KCa4(BO3)3 (Ama2): theory against experiment

Volume. Calculations give 11.65 Å³/atom with r²SCAN and 11.5 Å³/atom with GGA-PBEsol. Measurements give 11.74 Å³/atom (295 K, diffraction) and 11.73 Å³/atom (296 K, diffraction).